DFT results

Compound  Symmetry  System  observed  Functional  Remark  Result
intermetallic TiWCo₄  F-43m  -  -  WC  -  magnetization M 0.00 Bohr magnetons per atom
BiSbSeTe₂  -  isolated sheet, +3% biaxial strain in its plane  -  GGA-PBE  doubtful  ionisation energy 5.45 eV
samarium manganese cobalt silicide (Sm₂Mn₂CoSi₅)  Ibam  -  -  GGA-PBE  -  cell volume per atom 15.7 Å3/atom
AuAgZn2  Fm-3m  -  volume 15.60 Å³/atom (diffraction)  GGA-PBE  -  cell volume per atom 16.0 Å3/atom
Sc2GaN3  Immm  at 20 GPa  -  GGA-PBE  -  cell volume per atom 10.1 Å3/atom
intermetallic InAl₁₁  Amm2  -  -  PBE+D3  -  density of states N(E) averaged over approximately EF ± 0.4 eV 0.398 states/eV per atom
SnSb₂Se₂Te₂  -  isolated sheet, +3.2% uniaxial strain along a shortest lattice vector  -  GGA-PBE  -  elastic strain energy 4.784 meV atom⁻¹; uniaxial stress (tension positive) 2.201 N/m
cesium lithium tantalum oxide (CsLiTa₂O₆)  Fm-3m  -  -  r²SCAN  -  calculated smallest valence-to-conduction band gap at the same k-point 2.539 eV
TiHf₂GeSi₄  Pm  -  -  GGA-PBE  -  density of states N(E) averaged over approximately EF ± 0.2 eV 0.449 states/eV per atom
copper cadmium tin oxide (Cu₂CdSnO₄)  C2/m  -  -  MACE-MPA-0+D3(BJ) (machine-learned potential)  -  bulk elastic modulus 100 GPa
ytterbium tin oxide (Yb₃SnO)  Pm-3m  -  -  r2SCAN+rVV10  -  calculated energy band gap 0.00 eV
lead hafnium titanium oxide (Pb₂HfTiO₆)  I4mm  -1% biaxial strain in the (100) plane  -  r²SCAN  doubtful  electron effective mass m* 0.93 mₑ
lanthanum yttrium aluminum oxide (La₂YAl₃O₉)  Cmmm  +0.8% biaxial strain in the (001) plane  -  GGA-PBE  -  elastic strain energy 1.519 meV atom⁻¹; average in-plane stress (σxx + σyy)/2 (tensile > 0) 2.854 GPa
tin iron niobium oxide (Sn₂FeNbO₆)  P4/mmm  -  -  GGA-PBE  -  magnetization M 0.32 Bohr magnetons per atom
ScSbSe₂Te  R3m  -  -  PET-MAD-S 1.6+D3(BJ) (machine-learned potential)  -  cell volume per atom 26.7 Å3/atom
CuGaSSe  Aem2  -  -  PET-OMAD-S (machine-learned potential)  -  heat of formation -0.50 eV/atom